Computed values

PBEsol predicts that LiPtSi [#216] has a V/N of 15 Å^3/atom. PBEsol gives NbLiS3 [#148] (uniaxial strain ∥ [1-100]: -0.75%) a V/N of 19 Å^3/atom. PW91 gives ordered LiTa0.5Nb0.5O3 [#148] (uniaxial strain ∥ [1-100]: -2%) a V/N of 11 Å^3/atom. PBE predicts that MnMgTe2 [#115] (uniaxial strain ∥ [001]: -1.2%) has a V/N of 33 Å^3/atom. PET-MAD-S 1.6 (machine-learned potential) gives ordered Ge0.3Si0.7 [#44] (external pressure of 6 GPa) a V/N of 20 Å^3/atom. PBEsol+U gives titanium orthosilicate [#14] a V/N of 9 Å^3/atom. PBEsol predicts that body-centered cubic metallic silver has a V/N of 17 Å^3/atom. Experiment gives Ag (Fm-3m) a volume of 17.06 Å³/atom (diffraction). PBE+D3(BJ) predicts that InB3N2As2 [#44] has a V/N of 15 Å^3/atom.